Calculated properties

With vdW-DF-C09, we obtain for the lanthanum iron oxide LaFeO3 in R3m (remark: doubtful: it includes the strain energy of another functional's geometry) a ΔEf of -2.6 eV per atom. When LaFeO3 (Pnma) is measured, the formation enthalpy is -1351 kJ/mol (compiled experimental thermochemistry). Calculations on VW2GeSi5 in I4mm with DFT (PBE) yield a ΔEf of -0.3 eV per atom. With SCAN, we obtain for the manganese copper antimonide MnCu7Sb4 in Amm2 (remark: doubtful: it includes the strain energy of another functional's geometry) a ΔEf of 0.0 eV per atom. Calculations on Pt2PdRuGe2Si2 in Pm with DFT (PBEsol) yield a ΔEf of -0.6 eV per atom. With rSCAN, we obtain for ordered Ge0.5Si0.5C in P-6m2 (remark: doubtful: it includes the strain energy of another functional's geometry) a ΔEf of 0.5 eV per atom. Calculations on the Ag-Cu-Al compound AgCu2Al in P-6m2 with DFT-LDA yield a ΔEf of 0.0 eV per atom. With DFT (PBEsol), we obtain for ordered LiAl0.5In0.5Te2 in I-4 a ΔEf of -0.6 eV per atom. With r2SCAN meta-GGA, we obtain for ordered MgGe0.5Si0.5N2 in Pc (remark: doubtful: it includes the strain energy of another functional's geometry) a ΔEf of -1.1 eV per atom.